DFT results

formula; symmetry; system; observed; functional; remark; result
NbTa5N6; #25; -; -; DFT (r2SCAN); -; "unit cell dimension a 2.942 Å; unit-cell parameter b 8.662 Å; lattice parameter c 5.097 Å"
zinc metastannate; #155; -; -; DFT-PBE; -; "unit cell dimension a 5.346 Å; lattice parameter c 14.42 Å"
Hf8C5; R-3m; -; -; DFT (r2SCAN); -; "unit cell dimension a 6.555 Å; lattice parameter c 15.97 Å"
Pb3S2Se; #164; -; -; DFT-PBEsol; -; "unit cell dimension a 4.215 Å; lattice parameter c 10.32 Å; mass density 7.999 g/cm3; average distance from each atom to its closest neighbor 2.967 Å; shortest interatomic distance 2.953 Å"
fergusonite lanthanum niobate; #15; -; a = 5.558, b = 11.529, c = 5.201 Å (monoclinic fergusonite, 300 K, I2/a setting, powder XRD, on the paper's own axes), density 5.906 g/cm³ (monoclinic, powder, X-ray density, XRD unit cell); DFT-PBEsol; -; "unit cell dimension a 7.246 Å; unit-cell parameter b 11.42 Å; lattice parameter c 5.156 Å; mass density 6.030 g/cm3; average distance from each atom to its closest neighbor 1.973 Å; ∠(a, c) of the conventional cell 130.2 deg"
hafnium germanate; #65; -; -; DFT-PBE; -; "unit cell dimension a 6.568 Å; unit-cell parameter b 6.712 Å; lattice parameter c 3.081 Å"
NbRuSr2O6; #87; -; -; DFT-PBEsol; -; "unit cell dimension a 5.577 Å; lattice parameter c 7.948 Å"
TaSnS2; P63/mmc; I substituting for S, 1 in 16; -; DFT (r2SCAN); -; "unit cell dimension a 3.337 Å; lattice parameter c 17.93 Å; avg. dopant–NN distance (3 neighbors) 2.784 Å; change in cell volume per atom 2.598 %"
Pb3SiGe4; P-43m; -; -; DFT-PBE; -; "unit cell dimension a 6.225 Å; mass density 6.472 g/cm3; average distance from each atom to its closest neighbor 2.599 Å; mean bond length at the Pb site for 4-fold coordination 2.768 Å"
VZrHfN3; #156; -; -; DFT-PBEsol; doubtful; "unit cell dimension a 3.126 Å; lattice parameter c 7.481 Å"
c-boron nitride; -; substitutional arsenic on the nitrogen site, substituted fraction x = 1/27; -; DFT-PBEsol; -; "unit cell dimension a 3.659 Å; avg. dopant–NN distance (4 neighbors) 1.827 Å; change in cell volume per atom 4.354 %"
OsPtO4; Cmmm; -; -; DFT-PBE; -; "unit cell dimension a 6.433 Å; unit-cell parameter b 6.442 Å; lattice parameter c 3.247 Å; mass density 11.09 g/cm3; average distance from each atom to its closest neighbor 1.972 Å; shortest interatomic distance 1.925 Å"